{"formula": "LaLuGeN2O2", "sg": "P3m1", "xc": "MACE-MPA-0 (machine-learned potential)", "remark": "doubtful: the cell is unstable against strain in DFT", "elastic stiffness c44 [GPa]": 3.76, "Voigt-Reuss-Hill Poisson ratio ν_VRH": 0.422}
{"formula": "BaNi2Ga", "sg": "P6_3/mmc", "xc": "PET-OMat-S (machine-learned potential)", "remark": "without LO-TO splitting", "ω_max(Γ) [cm⁻¹]": 241}
{"formula": "ordered Ba0.8Ca0.2O", "sg": "I4/m", "xc": "r2SCAN", "elastic stiffness c13 [GPa]": 47.70, "elastic stiffness c33 [GPa]": 132.5, "elastic stiffness c44 [GPa]": 36.84, "Voigt-Reuss-Hill Poisson ratio ν_VRH": 0.281, "v_L (polycrystal) [km/s]": 4.818, "transverse acoustic velocity v_T in polycrystalline form [km/s]": 2.659}
{"formula": "Mg7CuO8", "sg": "P4/mmm", "xc": "HSE06", "remark": "doubtful", "calculated energy band gap [eV]": 1.00}
{"formula": "Ti4CdC2As", "sg": "P-6m2", "xc": "r2SCAN", "ΔE_f [eV atom⁻¹]": -0.84}
{"formula": "TaRh2B4", "sg": "Immm", "xc": "PBEsol", "ΔE_f [eV atom⁻¹]": -0.58}
{"formula": "Ag3PS4", "sg": "I-42m", "case": "-3% (001) biaxial strain, out-of-plane dimension fixed", "xc": "PBEsol+D3", "calculated smallest valence-to-conduction band gap at the same k-point [eV]": 1.556, "experimental value": "unstrained Ag3PS4 (Pmn21): band gap = 2.43 eV (powder, diffuse reflectance)"}
{"formula": "NaSn2As2", "sg": "R-3m", "case": "uniaxial [1-100] strain of -1.5%", "xc": "PET-MAD-S 1.6 (machine-learned potential)", "ΔE vs. the undeformed cell [meV/atom]": 1.420, "axial stress under uniaxial loading (tensile positive) [GPa]": -1.180}